First-principles data

HSE run on SnGeSSe3 (Pm), sheet, 1 layer finished: computed min. direct gap = 1.121 eV
HSE06@PBE run on chalcopyrite P2SnZn (110), 7.9 Å thin film finished: computed min. direct gap = 1.780 eV; vs expt.: bulk P2SnZn (I-42d): band gap 1.69 eV (295 K, band-to-band photoluminescence)
GGA-PBE run on CGeSi2 (11-20) (P3m1), 6.9 Å thin film (remark: doubtful: the gap is so narrow that the bands may be crossed or inverted) finished: computed min. direct gap = 0.447 eV
HSE06@PBE run on AlH3 (Pnnm), (010) surface, 11.0 Å film finished: computed min. direct gap = 4.067 eV; vs expt.: bulk AlH3 (R-3c): optical gap 3.72 eV (powder, UV-vis diffuse reflectance absorption edge)
PBE0@PBE run on Hf3S4Se2 (C2/m) finished: computed min. direct gap = 2.351 eV
DFT-LDA run on HfZrS4 (C2/m), sheet, 2 layers finished: computed min. direct gap = 0.828 eV
rev-vdW-DF2 run on yellow ITl, two-dimensional (2D) nanosheet, 1 layer thick finished: computed min. direct gap = 2.724 eV; vs expt.: bulk ITl (Cmcm): band gap 2.8 eV
HSE06@PBE run on AlAs6Ga3In2 (P31m) finished: computed min. direct gap = 0.761 eV
GLLB-SC run on Sb2Se2Te (R3m), sheet, 2 layers finished: computed min. direct gap = 0.698 eV
GLLB-SC run on orthorhombic GeS (Pnma) finished: computed min. direct gap = 1.966 eV; vs expt.: smallest direct gap 1.7 eV (single crystal, 20 K, photoreflectance)
PBE0@PBE run on YOI (P4/nmm), sheet, 2 layers finished: computed min. direct gap = 5.618 eV
HSE run on ReSTe (F-43m) finished: computed min. direct gap = 1.124 eV